DFT results

r²SCAN predicts that Ca5MgTe5S in Cm (+1.5% biaxial strain in the (100) plane) (remark: doubtful) has an electron band mass of 0.40 m0.
r²SCAN gives rhombohedral SbGaF6 in R-3, No. 148 (remark: doubtful: two programs disagree under PBEsol) a harmonic mean of the directional hole effective masses of 2.195 m0.
SevenNet-l3i5 (machine-learned potential) gives monoclinic YCuSn2S4 in P2/m, No. 10 a formation energy per atom of -0.8 eV atom⁻¹.
PET-OMAD-S (machine-learned potential) predicts that In2AlPAs2 in Pm has a lowest zone-center optical phonon frequency (negative if imaginary) of 39.18 cm-1.
PBEsol gives Ba5AuZn4 in P4/mmm (+0.75% uniaxial strain along [100]) an average DOS within approximately ±0.2 eV of the Fermi level of 0.856 states/eV per atom, a strain energy per atom of 0.234 meV/atom and a stress along the uniaxial loading direction (positive for tension) of 0.245 GPa.
PET-OMat-S (machine-learned potential) gives tetragonal SrLuFe2O5 in P4/mmm, No. 123 a lowest zone-center optical phonon frequency (negative if imaginary) of -34.68 cm-1.
r²SCAN0 gives orthorhombic Ag2MgI4 in Cmmm, No. 65 a calculated E_g of 2.6 eV.
PBEsol predicts that trigonal IrCo4Ag3 in P3m1, No. 156 has a net magnetic moment μ of 0.9 μ_B/atom.
PBEsol gives rhombohedral ScInB2O6 in R-3, No. 148 a mean atomic volume of 10 Å³/atom.
r²SCAN gives tetragonal Cs2Na2Mg4Sb3As in I4mm, No. 107 an elastic Debye temperature θ_D of 161.8 K.
evGW0@r²SCAN predicts that monoclinic C5H10N2O5 in C2/c, No. 15 (at 1.5 GPa) has a calculated E_g of 8.5 eV.
r²SCAN+rVV10 predicts that trigonal VPt2S6 in P-3m1, No. 164 (at 8 GPa) has a mean atomic volume of 16 Å³/atom.
SevenNet-0 (machine-learned potential) gives Ho2CN2O2 in P-3m1 (at 10 GPa) a mean atomic volume of 13 Å³/atom.
BLYP+D3(BJ) predicts that Mg2SnSiN4 in I-42m (+1% uniaxial strain along [001], other dimensions held) has a calculated E_g of 1.5 eV.
PET-OMat-S (machine-learned potential) gives rhombohedral Hf2VNi3 in R-3m, No. 166 a lowest zone-center optical phonon frequency (negative if imaginary) of 98.63 cm-1.
r²SCAN+D3(BJ) gives trigonal TiPt3S3Se5 in P3m1, No. 156 a lowest zone-center optical phonon frequency (negative if imaginary) of 19.23 cm-1.
LAK predicts that triclinic BaK2GeSSe3 in P1, No. 1 (remark: doubtful) has an electron band mass of 0.57 m0.
optPBE-vdW predicts that orthorhombic Ca2LaPt2PdGa3 in Amm2, No. 38 (remark: doubtful: it relaxed to a cell whose proportions differ from the given one's by over 8%) has a mean atomic volume of 21 Å³/atom.
r²SCAN gives trigonal K2PtC6N6 in P-31m, No. 162 a B_0 of 16 GPa.
rVV10 gives monoclinic C14H4Se12 in P21, No. 4 (on the lattice of C14H4S12) a harmonic mean of the directional hole effective masses of 0.870 m0.
LAK gives monoclinic LaAlSiO5 in C2/c, No. 15 (remark: doubtful) a harmonic mean of the directional hole effective masses of 3.306 m0.
PET-MAD-S 1.6 (machine-learned potential) predicts that Cs2ZnSi in Cmcm has a Hill shear modulus of 7.21 GPa, an E_Hill of 18.76 GPa, a ν_H of 0.300, an aggregate compressional wave velocity V_P of 2.532 km/s, a polycrystalline transverse sound velocity of 1.352 km/s and an elastic Debye temperature θ_D of 134.0 K.
r²SCAN gives rhombohedral Pb5SnZnSe7 in R3m, No. 160 a formation energy per atom of -0.6 eV atom⁻¹.
HSE06+D3 predicts that triclinic C4H10Se in P1, No. 1 has an electron band mass of 1.04 m0.
MACE-MPA-0 (machine-learned potential) gives orthorhombic TiV2Ga3 in Cmmm, No. 65 (remark: without LO-TO splitting) an ω_max(Γ) of 263 cm-1.
PBEsol gives tetragonal Y2Mn3NiSi4 in P-4m2, No. 115 a net magnetic moment μ of 0.3 μ_B/atom.
When unstrained MnB2 (P6/mmm) is measured, the volume is 7.92 Å³/atom (diffraction). LDA predicts that MnB2 in P6/mmm (-1.2% uniaxial strain along [0001]) has a mean atomic volume of 7 Å³/atom.
PBEsol gives HT-TiPtGe in Pnma (remark: doubtful: the average over energy may be far from the value at the Fermi level itself, and can even change the other way) an average DOS within approximately ±0.4 eV of the Fermi level of 0.463 states/eV per atom.
PBEsol+DMFT gives O1-NiO2 a calculated E_g of 1.2 eV.
r²SCAN0 gives monoclinic CH7N7O4 in Pc, No. 7 (+3.6% biaxial strain in the (001) plane) a calculated E_g of 5.0 eV.
PBEsol+DMFT gives tetragonal LaMnNP in P4/nmm, No. 129 (+1.5% biaxial strain in the (001) plane) a maximum long-time d-shell magnetic moment in the paramagnetic phase of 0.894 Bohr magnetons, a largest equal-time local magnetic moment of any d shell of 2.062 Bohr magnetons and a m*/m_band of 2.111.
LDA (VWN) predicts that Ti4CuAl in P4/mmm (+0.75% biaxial strain in the (110) plane) has an average DOS within approximately ±0.2 eV of the Fermi level of 0.933 states/eV per atom.